First-principles data

DFT-PBEsol predicts that IrPt3Ni4Si8 in No. 6 has a ΔE_f of -0.7 eV per atom. DFT-PBE gives VRuSi in No. 216 (remark: doubtful: it includes the strain energy of another functional's geometry) a ΔE_f of -0.2 eV per atom. MACE-MPA-0 (machine-learned potential) predicts that TiSi3C4 in No. 115 has a ΔE_f of -0.1 eV per atom. PBEsol+SOC gives ordered Hf0.5Ti0.5Se2 in No. 11 (50% unlike-species pairs, P21/m ordering) (remark: doubtful: it includes the strain energy of another functional's geometry) a ΔE_f of -1.1 eV per atom. DFT-PBE predicts that Sc6InN7 in No. 71 has a ΔE_f of -1.6 eV per atom. DFT-PBE gives RuMoN2 in No. 166 a ΔE_f of 0.4 eV per atom. PET-MAD-S 1.6 (machine-learned potential) gives TiNbCN in No. 160 a ΔE_f of -1.3 eV per atom. vdW-DF-cx gives ordered WS1.5Te0.5 in No. 156 (remark: doubtful: it includes the strain energy of another functional's geometry) a ΔE_f of -0.7 eV per atom. DFT (LDA) gives RuPdAl2 in P4/mmm a ΔE_f of -0.9 eV per atom. DFT-PBEsol predicts that quartz (SiO2) in No. 154 (remark: doubtful: it includes the strain energy of another functional's geometry) has a ΔE_f of -2.9 eV per atom. Experiment gives it a formation enthalpy of -910.9 kJ/mol, or -3.147 eV/atom (low quartz (α-quartz), 298 K). DFT (r2SCAN) gives ordered Ga0.5Al0.5P in No. 156 (remark: doubtful: it includes the strain energy of another functional's geometry) a ΔE_f of -0.6 eV per atom. LAK predicts that ZnSnS3 in No. 156 (initial space group P3m1) (remark: doubtful: it includes the strain energy of another functional's geometry) has a ΔE_f of -0.6 eV per atom. DFT (LDA) predicts that ordered GaTe0.5Se0.25S0.25 in No. 156 (remark: doubtful: it includes the strain energy of another functional's geometry) has a ΔE_f of -0.4 eV per atom. PET-OMat-S (machine-learned potential) predicts that Pt3N in No. 182 has a ΔE_f of 0.7 eV per atom. DFT (LDA) predicts that ZrSn3Se8 in No. 164 (remark: doubtful: it includes the strain energy of another functional's geometry) has a ΔE_f of -0.5 eV per atom. DFT-PBEsol gives AgBiSSe in No. 11 a ΔE_f of -0.3 eV per atom. PET-OMat-S (machine-learned potential) predicts that NaCl-type YS has a ΔE_f of -2.0 eV per atom. PET-OMat-S (machine-learned potential) gives CeNiGa in No. 189 a ΔE_f of -0.6 eV per atom. DFT-PBE gives La2FeAl8 in P4/mmm a ΔE_f of -0.3 eV per atom. PBE+D3(BJ) gives BiSbTe4 in No. 187 a ΔE_f of 0.0 eV per atom. DFT-PBE gives GaAlNP in No. 26 a ΔE_f of -0.5 eV per atom. DFT (r2SCAN) predicts that Hg5Sn in No. 155 (remark: doubtful: it relaxed to a cell whose proportions differ from the given one's by over 8%) has a ΔE_f of 0.1 eV per atom. DFT (r2SCAN) gives TaNbO5 in No. 6 (remark: doubtful: it includes the strain energy of another functional's geometry) a ΔE_f of -3.0 eV per atom. DFT (r2SCAN) predicts that YHg in No. 225 has a ΔE_f of -0.4 eV per atom. DFT (LDA) gives YFeCu in No. 74 (remark: doubtful: it includes the strain energy of another functional's geometry) a ΔE_f of 0.0 eV per atom. SevenNet-l3i5 (machine-learned potential) gives a sheet of HfSnSe4 a ΔE_f of -0.8 eV per atom. DFT-PBEsol predicts that GeBi2Te4 in No. 119 has a ΔE_f of -0.1 eV per atom. Experiment gives GeBi2Te4 (alloy, R-3m) a formation enthalpy of -114 kJ/mol, or -0.1688 eV/atom (quantitative DTA). DFT-PBEsol predicts that InAlO3 in No. 146 has a ΔE_f of -2.3 eV per atom. DFT (r2SCAN) predicts that ReGa2 in P63/mmc has a ΔE_f of 0.3 eV per atom. MACE-MPA-0 (machine-learned potential) predicts that ordered Sn0.5Si0.5InO3 in No. 87 has a ΔE_f of -1.6 eV per atom. PET-MAD-S 1.6 (machine-learned potential) predicts that Ag5In3Sb4 in No. 25 has a ΔE_f of 0.1 eV per atom. r²SCAN+rVV10 gives an atomically thin sheet of GeSe2 (remark: doubtful: it includes the strain energy of another functional's geometry) a ΔE_f of -0.1 eV per atom.